Simulation summary

crystal & space group & case & functional & remark & result & experimental value \\
\hline
Bi2O2Se & Immm, no. 71 & - & r2SCAN+D4 & - & lowest zone-centre optic mode frequency (negative when imaginary) -67.25 1/cm; relative permittivity ε_r (electronic contribution, averaged over directions) 8.918; mean long-wavelength refractive index 2.986 & Bi2O2Se (I4/mmm): electronic permittivity = 13.3 (single crystal, in the basal plane, infrared reflectivity fit) \\
InAl5As3P3 & P3m1, no. 156 & -3% biaxial strain in the (0001) plane & rev-vdW-DF2 & - & calculated E_g (direct) 1.014 eV & - \\
Ga4P2AsSb & P3m1, no. 156 & - & optB88-vdW & - & second-order elastic constant C44 31.10 GPa; Poisson's ratio from the Hill-averaged bulk and shear moduli 0.247; empirically estimated Vickers hardness 5.562 GPa; longitudinal sound velocity v_l (polycrystalline) 4.884 km s⁻¹; transverse elastic wave velocity in the polycrystal 2.832 km s⁻¹; Debye temperature from elastic constants 323.1 K & - \\
Rb2MnI4 & I4/mmm & -0.75% biaxial strain in the (001) plane & DFT (r2SCAN) & - & net magnetization 0.0 Bohr magnetons per atom & - \\
BaCaIn2AsP & C2/m & - & DFT (r2SCAN) & - & directionally averaged hole effective mass (harmonic mean) 0.353 m0 & - \\
RaAuSF & P4/nmm, no. 129 & - & DFT (LDA) & - & E_form -2.0 eV/atom & - \\
In2Al3P4Sb & R3m, no. 160 & +2% biaxial strain in the (11-20) plane & GFN1-xTB (tight binding) & - & atomic volume 24 Å^3/atom & - \\
CdZnPb2As4 & I-4 & - & DFT (r2SCAN) & - & average DOS within approximately ±0.2 eV of the Fermi level 0.043 states/eV per atom & - \\
CaLiSn & I4/mmm & on the lattice of CaLiBi & DFT (PBEsol) & - & calculated bandgap 0.0 eV & - \\
D1a MoNi4 & - & +3% biaxial strain in the (001) plane & hybrid DFT (HSE06) & - & average DOS within approximately ±0.2 eV of the Fermi level 0.557 states/eV per atom; strain energy per atom 13.53 meV/atom; ⟨σ_∥⟩ (tension positive) 6.250 GPa & - \\
Tl3H2F & I4/mmm, no. 139 & - & hybrid DFT (HSE06) & doubtful: it relaxed to a cell whose proportions differ from the given one's by over 8% & E_form -0.3 eV/atom & - \\
zircon-type LuPO4 & I41/amd, no. 141 & +1.5% uniaxial strain along [001] & DFT (r2SCAN) & without LO-TO splitting & maximum zone-center phonon frequency (no LO-TO splitting) 1060 1/cm & unstrained LuPO4 (I41/amd): highest zone-centre phonon = 1067 cm⁻¹ (295 K, micro-Raman) \\
rocksalt YSb & Fm-3m, no. 225 & - & MS-PBEl & - & atomic volume 30 Å^3/atom & volume = 29.28 Å³/atom (diffraction) \\
Tl3ClBr2 & Immm & - & DFT (PBEsol) & - & calculated bandgap 1.9 eV & - \\
SbSeCl & P63mc, no. 186 & - & rev-vdW-DF2 & - & unit-cell edge length a 4.001 Å; unit-cell parameter c 12.24 Å; D_calc 4.622 g/cc; mean nearest-neighbor separation 2.827 Å & - \\
ilmenite NiTiO3 & - & -0.5% uniaxial strain along [0001] & DFT (PBEsol) & not the ground state & atomic volume 10 Å^3/atom & unstrained NiTiO3 (R-3): volume = 10.11 Å³/atom (diffraction) \\
Ge3N4 & I-43d, no. 220 & - & DFT (r2SCAN) & - & calculated bandgap 2.4 eV & - \\
In4Ga3Sb7 & R3m, no. 160 & - & PET-OMAD-S (machine-learned potential) & - & lowest zone-centre optic mode frequency (negative when imaginary) 21.76 1/cm; average lattice thermal conductivity at 300 K 7.383 W m⁻¹ K⁻¹; in-plane (⊥ c) lattice thermal conductivity at 300 K 7.969 W m⁻¹ K⁻¹; lattice thermal conductivity κ_L along c at 300 K 6.211 W m⁻¹ K⁻¹; average κ_L at 300 K (isotopically pure) 7.435 W m⁻¹ K⁻¹ & - \\
TiWRu4Al2 & P4/mmm, no. 123 & - & DFT (PBEsol) & - & lowest zone-centre optic mode frequency (negative when imaginary) 131.0 1/cm & - \\
Nb2Ag & I4/mcm, no. 140 & - & DFT (PBEsol) & doubtful: the average over energy may be far from the value at the Fermi level itself, and can even change the other way & average DOS within approximately ±0.2 eV of the Fermi level 1.120 states/eV per atom & - \\
HfZr2Al & P4/mmm, no. 123 & - & DFT (PBEsol) & doubtful & average band velocity magnitude at E_F 3.053 10⁵ m/s & - \\
NaLiMg2I6 & Cm, no. 8 & - & PBEsol+D3 & - & directionally averaged hole effective mass (harmonic mean) 2.299 m0 & - \\
In4AlSb4As & Imm2 & - & DFT (PBEsol) & - & E_form -0.1 eV/atom & - \\
SnGeIn2S5 & R3m, no. 160 & - & r2SCAN+rVV10 & - & lowest zone-centre optic mode frequency (negative when imaginary) 29.23 1/cm & - \\
β-InSe & - & -1% uniaxial strain along [1-100] & r2SCAN+D3(BJ) & without LO-TO splitting & maximum zone-center phonon frequency (no LO-TO splitting) 230 1/cm & unstrained InSe (P63/mmc): highest zone-centre phonon = 227 cm⁻¹ (micro-Raman at room temperature) \\
GaAlBAs3 & C2221, no. 20 & - & DD-RSH-CAM & - & calculated bandgap 1.7 eV & - \\
Y4CuIr3 & Im-3m & - & optB88-vdW & doubtful: it includes the strain energy of another functional's geometry & E_mix (ref. YIr and YCu, both Pm-3m) -32.59 meV/atom & - \\
Ta3AuZn2 & P4/mmm & - & DFT (r2SCAN) & - & E_form 0.0 eV/atom & - \\
BaSn3O4 & P-62c, no. 190 & - & DFT (PBEsol) & without LO-TO splitting & maximum zone-center phonon frequency (no LO-TO splitting) 609 1/cm & - \\
Ti4IrPt3Ge4 & P-43m, no. 215 & - & DFT (r2SCAN) & - & incompressibility 169 GPa & - \\
Pt2CdB & P-3m1 & - & DFT (PBEsol) & - & E_form -0.2 eV/atom & - \\
Pd2HgCu3 & P4/mmm, no. 123 & - & PET-OMAD-S (machine-learned potential) & - & lowest zone-centre optic mode frequency (negative when imaginary) 79.17 1/cm & - \\